First-principles data

With r2SCAN+rVV10, we obtain for K2HgSe (Fm-3m) (remark: with spin-orbit coupling) a decomposition energy ΔEd (compound minus competing phases) of 55 meV per atom.
With DFT-r2SCAN, we obtain for ScRhSi (No. 62) an average volume per atom of 15.9 Å^3/atom.
Calculations on La7TbBi7IO32 (P1) with DFT-r2SCAN yield a compression modulus of 118 GPa.
With DFT-r2SCAN, we obtain for KIrO2 (R-3m) a magnetic moment of 0.00 Bohr magnetons per atom.
Calculations on HfOSe (P4/nmm) with r2SCAN+rVV10 yield a ρ of 10.39 g/cc, a decomposition energy ΔEd (compound minus competing phases) of 78 meV per atom and an atomisation energy per atom of 6.73 eV/atom.
Calculations on RbAlTe2 (No. 15) with r2SCAN+rVV10 yield a shear modulus G of 9 GPa and a modulus of elasticity of 23 GPa.
Calculations on full-Heusler Co2VSn with DFT-r2SCAN yield a maximum local magnetic moment of 1.20 Bohr magnetons, a magnetization of 0.66 T, a magnitude of the spin polarization at the Fermi level of 100 % and an energetic preference for ferromagnetism over the lowest-lying alternative ordering of 82 meV per magnetic atom. As measured, it has a saturation moment per atom of 0.302 μB (L2_1 Heusler).
With DFT-r2SCAN, we obtain for Sc2Rh3Hg2 (No. 139) an average volume per atom of 17.6 Å^3/atom.
Calculations on LiTlO2 (I41/amd) with r2SCAN+rVV10 yield an enthalpy of formation of -1.29 eV/atom.
Calculations on CoNi9 (No. 63) with DFT-r2SCAN yield a maximum local magnetic moment of 2.06 Bohr magnetons, a magnetization of 0.94 T, a magnitude of the spin polarization at the Fermi level of 74 % and an energetic preference for ferromagnetism over the lowest-lying alternative ordering of 52 meV per magnetic atom. In experiments on Co0.1Ni0.9 (alloy, fcc, Fm-3m), the saturation moment per atom is 0.712 μB (298 K).
With r2SCAN+U, we obtain for Sr16CuCr7W8O48 (No. 2) a ρ of 6.92 g/cc and a decomposition energy ΔEd (compound minus competing phases) of 30 meV per atom.
Calculations on La2TaVO6 (No. 14) with DFT-r2SCAN yield a maximum local magnetic moment of 2.01 Bohr magnetons, a magnetization of 0.18 T and an energetic preference for ferromagnetism over the lowest-lying alternative ordering of 41 meV per magnetic atom.
Calculations on Zr2GaC MAX phase with DFT-r2SCAN yield a ρ of 6.44 g/cc, a decomposition energy ΔEd (compound minus competing phases) of 38 meV per atom, an atomisation energy per atom of 6.28 eV/atom and a DOS at the Fermi level of 0.30 per eV per atom.
Calculations on the (310) surface plane of Si2BC2P (No. 36) with DFT-r2SCAN yield an E_vac − E_VBM of 5.23 eV.
With DFT-r2SCAN, we obtain for the (10-2) surface of Ti3NbGaGe7 (C2) a WF of 4.31 eV.
Calculations on Ga7Al8SbAs16 (No. 160) with r2SCANh yield a calculated band gap of 0.19 eV.
Calculations on HfTiO4 (P21/c) with DFT-HSE06 yield a calculated minimum direct band gap of 4.56 eV.
Calculations on michenerite (BiPdTe) with DFT-r2SCAN yield a shear modulus G of 30 GPa and a modulus of elasticity of 81 GPa.
With DFT-r2SCAN, we obtain for LaOs2B2 (Fddd) a compression modulus of 198 GPa.
With DFT-r2SCAN, we obtain for Hf5Sn3 (No. 193) a ρ of 11.88 g/cc, a decomposition energy ΔEd (compound minus competing phases) of -25 meV per atom, an atomisation energy per atom of 5.63 eV/atom and a DOS at the Fermi level of 0.45 per eV per atom.
Calculations on PdTi8Ge4Te8 (R-3m) with DFT-r2SCAN yield an average volume per atom of 22.4 Å^3/atom.
With DFT-r2SCAN, we obtain for the (201) surface plane of Sc2ZrTaOs4 (No. 123) a γ_surf of 2.94 J m-2.
Calculations on Cd7ZnSe8S8 (No. 146) with DFT-r2SCAN yield a hydrogenic acceptor ionization energy EA of 40.3 meV, an effective acceptor Bohr radius aA of 11.7 Å and an effective static dielectric constant seen by a point charge of 15.4.
With DFT-r2SCAN, we obtain for Sc2Co3Si4 (No. 64) a magnetic moment of 0.00 Bohr magnetons per atom.
With DFT-r2SCAN, we obtain for L12 NbRh3 an average volume per atom of 14.4 Å^3/atom. When it is measured, the volume is 14.34 Å³/atom (diffraction).
With r2SCAN+rVV10, we obtain for Cs4Mg3GeI12 (No. 166) an enthalpy of formation of -1.32 eV/atom.
With r2SCAN+rVV10, we obtain for Mg2HfTe4 (No. 91) a shear modulus G of 16 GPa and a modulus of elasticity of 44 GPa.
With r2SCAN+rVV10, we obtain for ZrOSe (No. 198) an enthalpy of formation of -2.67 eV/atom.
Calculations on PtTe4 (P2/m) with r2SCAN+rVV10 yield a ρ of 8.34 g/cc, a decomposition energy ΔEd (compound minus competing phases) of 93 meV per atom, an atomisation energy per atom of 3.39 eV/atom and a DOS at the Fermi level of 0.49 per eV per atom.
With DFT-r2SCAN, we obtain for Dy2O2Se (No. 164) a ρ of 8.43 g/cc and a decomposition energy ΔEd (compound minus competing phases) of -98 meV per atom.
Calculations on the (10-12) surface plane of CaAl3 (No. 194) with DFT-r2SCAN yield a γ_surf of 0.87 J m-2.
Calculations on CdGaBr3 (No. 62) with r2SCAN+rVV10 yield a magnetic moment of 0.00 Bohr magnetons per atom.